{"compound": "francium lithium arsenide (FrLi2As)", "space_group": "Pmmn, No. 59", "system": "(010) facet, 17.6 Å thin film", "method": "hybrid DFT (HSE06)", "ionization potential [eV]": 2.9}
{"compound": "chalcopyrite magnesium silicon arsenide", "system": "Mo atom occupying a Mg lattice site, 1/10 substitution", "observed": "undoped MgSiAs2 (I-42d): optical gap = 1.83 eV (at an unstated temperature)", "method": "ωB97X", "theoretical largest spacing between adjacent energy levels near the Fermi level [eV]": 5.461, "theoretical occupied-unoccupied gap [eV]": 5.461}
{"compound": "Sr-Pt-Ga-Sn compound Sr2Pt3Ga4Sn", "space_group": "P-4m2, No. 115", "method": "hybrid DFT (HSE06)", "mean density of states in a window of roughly ±0.4 eV centred on E_F [states/eV per atom]": 0.393}
{"compound": "titanium platinum antimonide (Ti10PtSb5)", "space_group": "I422, No. 97", "system": "neutral Ti vacancy (6-fold site), 32-atom supercell", "method": "DFT (r2SCAN)", "average outward breathing displacement of the defect's nearest neighbours [Å]": -0.121, "largest atomic shift in the host crystal [Å]": 0.190}
{"compound": "CaY2SnN", "space_group": "P4/mmm", "system": "neutral Ca-on-Y antisite, 30-atom cell, from the pure elements", "method": "PET-OMat-S (machine-learned potential)", "formation energy [eV]": 0.1}
{"compound": "rhombohedral BiFeO3", "space_group": "R3c", "system": "Ta substituting for Bi, 1 in 8", "method": "DFT (r2SCAN)", "unit cell dimension a [Å]": 5.546, "average nearest-neighbor distance at the 6-coordinate dopant site [Å]": 2.030, "ΔV/V (per-atom volumes) [%]": -0.509}
{"compound": "Fe-Zn-Ga compound Fe4ZnGa", "space_group": "C2/m, No. 12", "system": "(100) facet, 3.5 Å thin film", "method": "hybrid DFT (HSE06)", "mean density of states in a window of roughly ±0.2 eV centred on E_F [states/eV per atom]": 0.296, "spin polarisation in the vicinity of the Fermi level [%]": 37.30, "largest single-site spin moment (m_max) [Bohr magnetons]": 3.147}
{"compound": "TiNbAl6", "space_group": "P4/mmm", "method": "N12-SX", "theoretical band gap [eV]": 0.0}
{"compound": "tin copper oxide (Sn3CuO4)", "space_group": "Amm2, No. 38", "system": "ultrathin sheet, 1-layer slab", "method": "HSE12s", "mean density of states in a window of roughly ±0.2 eV centred on E_F [states/eV per atom]": 0.071}
{"compound": "RbAgF2", "space_group": "R-3m", "method": "hybrid DFT (HSE06)", "theoretical largest spacing between adjacent energy levels near the Fermi level [eV]": 4.213, "theoretical occupied-unoccupied gap [eV]": 4.213}
{"compound": "Sc-Hf-Ni compound Sc4HfNi5", "space_group": "P4/mmm, No. 123", "system": "neutral Sc-on-Hf antisite, 40-atom simulation cell, with respect to the elemental phases", "method": "r2SCAN+SOC", "remark": "doubtful: it includes the strain energy of another functional's geometry", "formation energy [eV]": -0.1}
{"compound": "Zn2MgCdS3Se", "space_group": "Pm, No. 6", "method": "PET-OMat-S (machine-learned potential)", "B_0 [GPa]": 57}